Simulation summary

Task: estimate the HSE06 result for LiMg3Ga3Te8 in P-4, tetragonal.
Answer: theoretical bandgap energy 2.38 eV

Task: estimate the r2SCAN result for CaB3N in P21/c, monoclinic.
Answer: theoretical bandgap energy 1.17 eV

Task: estimate the HSE06 result for SrBe4O5 in C2, monoclinic.
Answer: theoretical bandgap energy 6.03 eV

Task: estimate the HSE06+D3 result for molybdenum(IV) telluride in P63/mmc, hexagonal.
Answer: theoretical bandgap energy 1.10 eV
As measured, it has a band gap of 1.0 eV (2H).

Q: What does HSE06 give for tetragonal strontium magnesium molybdenum oxide?
A: The theoretical bandgap energy is 3.54 eV.
As measured, Sr2MgMoO6 (I4/m) has a band gap of 2.7 eV (powder, diffuse reflectance).

Q: What does HSE06 give for Ca2GaSbO6 in P21/c, monoclinic?
A: The theoretical bandgap energy is 4.37 eV.

Q: What does HSE06 give for Ba8Sr8Ca7GdMo8O47N in P1?
A: The theoretical bandgap energy is 3.06 eV.

Task: estimate the r2SCAN+U result for 2H-YCuO2.
Answer: theoretical bandgap energy 3.29 eV
In experiments on YCuO2 (phase not stated), the optical gap is 3.5 eV.